When Ca2TiNiO6 [P4/mmm] is calculated with GGA-PBEsol, the heat of formation is -2.4 eV atom⁻¹.
Experiment gives unstrained MnRuAs (P-62m) a volume of 14.76 Å³/atom (diffraction). We ran GGA-PBEsol on MnRuAs [P-62m] (-3% biaxial strain in the (0001) plane) and found that its V/N is 14 A^3/atom.
When FePt2Ni [P4/mmm] is calculated with revPBE, the net magnetic moment μ is 1.2 μB/atom.
We ran GGA-PBEsol on MnNaAs [P4/nmm] (biaxial ε<sub>∥</sub> = -2.4%, (110) plane) and found that its net magnetic moment μ is 0.0 μB/atom.